First-principles data

| Compound | Symmetry | Theory | Remark | Formation energy [eV per atom] | expt. |
|---|---|---|---|---|---|
| Mo-Cu compound MoCu | P4/nmm, tetragonal | PBEsol | - | 0.25 | - |
| InAl₂P₂As | I4̄m2, tetragonal | LDA | - | -0.42 | - |
| Ga2PAs | R-3m | PBE | - | -0.03 | - |
| Ti-Mo-Pt compound TiMo₅Pt₂ | P4̄m2, tetragonal | PBE | doubtful: it includes the strain energy of another functional's geometry | -0.23 | - |
| LaI2 | Fm-3m | PET-MAD-S 1.6 (machine-learned potential) | - | -1.68 | - |
| cubic Laves phase SrRh₂ | - | PET-OMat-S (machine-learned potential) | - | -0.23 | - |
| ZnSe (zinc selenide) | P6₃/mmc, hexagonal | LDA | - | -0.39 | ZnSe (F-43m): formation enthalpy -170 kJ/mol (give or take 0.022, at room temperature, by oxide-melt solution calorimetry) |
| C15 HfW₂ | Fd3̄m, cubic | PW91 | - | -0.18 | - |
| HfSiC₂ | P4̄m2, tetragonal | PBE | - | -0.05 | - |
| HfMoCN | P3m1 | PBEsol | - | -0.70 | - |
| NaO₃Br | R3m, rhombohedral | PBE | doubtful: it includes the strain energy of another functional's geometry | -0.45 | NaO3Br (P213): formation enthalpy -342.7 kJ/mol, or -0.7104 eV/atom (single crystal) |
| HfTi3N4 | P4/mmm | SevenNet-0 (machine-learned potential) | - | -1.79 | - |